First-principles data

## AlNiPdHf (No. 186)
r2SCAN meta-GGA results
calculated E_gap: 0.00 eV

## zinc-blende InSb (No. 216), uniaxial [110] strain of +1%
HISS results
calculated E_gap: 0.68 eV
measured: unstrained InSb (F-43m): band gap = 0.16 eV

## Au₄Mn (No. 87), using the TiAu₄ cell parameters
DFT (PBEsol) results
calculated E_gap: 0.00 eV

## Ti₂SSeTe₂ (No. 6)
HSE06+D3(BJ) results
calculated E_gap: 0.00 eV